orthorhombic KP4N7 (Pmn2_1) by r²SCAN -> magnetic moment 0.00 μB/atom
monoclinic PdP2H2 (P2_1/c) by r2SCAN+rVV10 -> formation energy -0.27 eV/atom
orthorhombic ScPO4 (Cmcm), no spin by r²SCAN -> volume 11.8 Å³/atom [lab value: ScPO4 (I41/amd): volume 10.50 Å³/atom (diffraction)]
PbMg(BO3)2 (R-3) by HSE06+D3 -> calculated band gap 3.94 eV
CsCl-type RuSi (Pm-3m), (110) facet by PBE -> surface energy 1.59 J/m2
K3Lu2Cu3S6 (C2/m), element: Cu, temperature: 600, vacancies: 0 by PET-MAD corrected by r2SCAN, by classical dynamics -> log tracer diffusion coefficient of Cu (or its upper limit) at 600 K in the perfect crystal -5.32 log₁₀ of cm²/s, log10 of Cu's ionic conductivity (or its upper limit) at 600 K in the perfect crystal, in dynamics under a potential corrected by DFT -0.42 S/cm, activation energy of Cu's diffusion in the perfect crystal, in dynamics under a potential corrected by DFT 0.17 eV
tetragonal KPd2TlAl (I4/mmm) by r2SCAN+rVV10 -> magnetic moment 0.00 μB/atom
Ir/Co2/Os1/Ag1 at +0.5% strain by spin-polarised PBEsol -> work function 4.91 eV, cap's work of separation 6.41 J/m²
HfO2: the (−111) surface of monoclinic HfO2 with 2 Cl, 2 F and 2 H added, structure 073700 by PBEsol -> energy from the start -2.92 eV
monoclinic ScBe3AlC3 (P2_1/m) by r²SCAN -> density 3.09 g/cm³, energy above competing phases 55 meV/atom, cohesive energy 5.63 eV/atom
monoclinic NaVTeO5 (P2_1/c) by r²SCAN -> magnetic moment 0.00 μB/atom
InSbO4 (P21212) by HSE06 -> calculated least direct gap 2.44 eV
trigonal BaAg2S2 (P-3m1), point defect P_S by the study of a defect (r2SCAN, against HSE06's band edges) -> defect's formation energy in mid-gap, under the growth that favours it 2.95 eV
Si: the Si(001) surface with 1 N and 1 H added, and 3 Si removed, structure d03ab0 by PBEsol -> energy from the start -1.63 eV
hexagonal Y5Sn3 (P6_3/mcm), (0001) facet by r²SCAN -> surface energy 1.05 J/m2
trigonal CaBe2As2 (P-3m1) by r2SCAN+rVV10 -> magnetic moment 0.00 μB/atom